When NbMoGe2Si2 (P1) is calculated with PBE, the lattice constant a is 3.305 Å, the lattice constant b is 4.741 Å, the lattice constant c is 6.627 Å, the density is 7.173 g/cm³, the mean distance to the nearest neighbour is 2.680 Å and the mean distance from Nb to its 10 nearest neighbours is 2.731 Å. When MgAlInTiN4 (P3m1) is calculated with PET-OMAD-S (machine-learned potential), the transverse speed of sound in a polycrystal is 3.789 km/s and the elastic Debye temperature is 552.0 K. When NaPF6 (Fm-3m) is calculated with PET-MAD-S 1.6 (machine-learned potential), the volume is 14 Å³ per atom. In the lab, it shows a volume of 13.79 Å³/atom (diffraction). We ran rev-vdW-DF2 on a two-dimensional structure of GeBiInTe4 (R3m) (2-layer) (remark: doubtful) and found that its work function is 5.3 eV. We ran PBE on Pb3SeTe2 (P-3m1) and found that its lattice constant a is 4.560 Å, its lattice constant c is 11.18 Å, its density is 7.881 g/cm³, its mean distance to the nearest neighbour is 3.204 Å and its shortest distance between two atoms is 3.138 Å. When Mo3S4Se2 (Cm) is calculated with HSE06@PBE, the theoretical band gap is 1.2 eV. When the point defect V_O[0] in CuCrO2 (C2/m) (supercell size: 32 atoms) is calculated with PBEsol, the net spin moment of the cell is 0.001 μB and the largest spin moment on one atom is 2.676 μB. When FeSbO4 (Cmmm) is calculated with LDA, the largest spin moment on one atom is 3.683 μB. When Sb2S3 (R-3m) (at a (0001) biaxial strain of -0.5%) is calculated with PBE+D3(BJ), the lattice constant a is 3.859 Å and the lattice constant c is 27.32 Å. When the fcc Ni (311) surface (9.4 Å thin film) is calculated with PBEsol, the density of states at the Fermi level is 1.584 states/eV per atom, the spin polarisation near the Fermi level is -80.44 % and the largest spin moment on one atom is 0.767 μB. We ran r2SCAN on ordered Si0.5Ge0.3Sn0.2 (R3m) and found that its lattice constant a is 4.057 Å and its lattice constant c is 49.76 Å. We ran BLYP on Pb substituting for Ni in 1T-NiTe2 (P-3m1) (1 in 9) and found that its density of states within about 0.4 eV of the Fermi level is 0.570 states/eV per atom. When a neutral Se-on-S antisite (site 4 of 4) in InGaSSe (P3m1) (48-atom cell, from the pure elements) is calculated with r²SCAN+rVV10 (remark: doubtful: it includes the strain energy of another functional's geometry), the formation energy is 0.1 eV. We ran HSE03 on the In3Al2PAs4 (010) surface (Cm) (6.3 Å thin film) and found that its ionization energy is 5.5 eV. We ran r2SCAN on the (110) facet of orthorhombic tridymite (SiO2) (C2221) (4.4 Å thin film) and found that its electron affinity is 2.4 eV. When SiO2 (amorphous) is measured, the electron affinity is 0.9 eV (300 K, approximate). When the point defect I_Te (site 1 of 4) in HgZn3S2Te2 (P3m1) (substituted fraction x = 1/12) is calculated with PBEsol, the theoretical gap between filled and empty levels is 0.000 eV.